Ni-Pt-Sn compound Ni7PtSn8 (P-3m1), ε_[1-100] = -1.5%, uniaxial
functional: HISS
computed band gap: 0.00 eV

KLiCdSe2 (C2/m)
functional: DFT-HSE06
computed band gap: 2.43 eV

HgBrI (Cmc2_1), under 1 GPa pressure
functional: DD-RSH-CAM
computed band gap: 3.63 eV
experiment: HgBrI (alloy, Cmc21) at ambient pressure: band gap 2.7 eV (approximate absorption edge from UV-vis diffuse reflectance)

SnPbHgMgTe4 (P2/m)
functional: AM05
computed band gap: 0.00 eV

Te2PtS6 (C2/m)
functional: r²SCAN+D3(BJ)
computed band gap: 0.70 eV

CdMgSTe (R3m)
functional: DFT-HSE06
computed band gap: 1.21 eV

GaBr2 (C2/m), at 1.5 GPa
functional: LAK
computed band gap: 3.06 eV

PrSCl (P4/nmm), shear strain of +1.2% between the [110] and [001] directions
functional: PBEsol+SOC
computed band gap: 0.00 eV

Ir3Ru3ZrHf2Sc3 (Imm2)
functional: HISS
computed band gap: 0.00 eV

Y7Ni2TeSe (Imm2), -0.5% uniaxial strain along [001]
functional: DFT-HSE06
computed band gap: 0.00 eV

cesium yttrium scandium telluride (Cs2YScTe4) (P-3m1)
functional: DFT-PBEsol
computed band gap: 0.92 eV

tantalum oxide (Ta2O5) (P-1)
functional: rev-vdW-DF2
computed band gap: 3.22 eV
experiment: Ta2O5 (Amm2): band gap 4.0 eV (powder, diffuse reflectance)

Sc-Pt-Al-Sn compound Sc2PtAl4Sn2 (I4/mmm)
functional: DFT (LDA)
computed band gap: 0.00 eV

La-Ni-Pd-In compound LaNiPd3In (R3m)
functional: DFT-PBEsol
computed band gap: 0.00 eV

V2Ag3LiK2O8 (P-4), under biaxial strain of +1% in the (001) plane
functional: DFT-HSE06
computed band gap: 3.10 eV

C6H7IO3 (P1)
functional: TPSSh
computed band gap: 4.97 eV